glaserite-type K3NaSe2O8 [P-3m1], +3% uniaxial strain along [1-100]
functional: r2SCAN
lattice constant a: 5.958 Å
lattice constant c: 7.456 Å
density: 3.150 g/cm³
mean distance to the nearest neighbour: 1.914 Å
shortest distance from Na to its first shell of neighbours: 2.345 Å
longest distance from Na to its first shell of neighbours: 2.432 Å
lab value: unstrained K3NaSe2O8 (P-3m1): a = 5.906, c = 7.552 Å (diffraction)

trigonal ordered W0.5Mo0.5Al5 [#149], at 16 GPa
functional: r2SCAN
lattice constant a: 4.706 Å
lattice constant c: 8.575 Å
density: 5.550 g/cm³
mean distance to the nearest neighbour: 2.654 Å
shortest distance from W to its first shell of neighbours: 2.657 Å
longest distance from W to its first shell of neighbours: 2.717 Å

tetragonal NbZrO4 (niobium zirconium oxide) [#115]
functional: PBE
lattice constant a: 3.594 Å
lattice constant c: 5.174 Å
density: 6.165 g/cm³
mean distance to the nearest neighbour: 2.059 Å
shortest distance from Nb to its first shell of neighbours: 2.044 Å
longest distance from Nb to its first shell of neighbours: 2.044 Å

cementite-type nickel carbide
functional: r2SCAN
lattice constant a: 4.899 Å
lattice constant b: 6.710 Å
lattice constant c: 4.431 Å
density: 8.577 g/cm³
mean distance to the nearest neighbour: 1.921 Å
shortest distance from Ni to its first shell of neighbours: 1.901 Å
lab value: Ni3C (R-3c): density = 7.957 g/cm³ (298 K)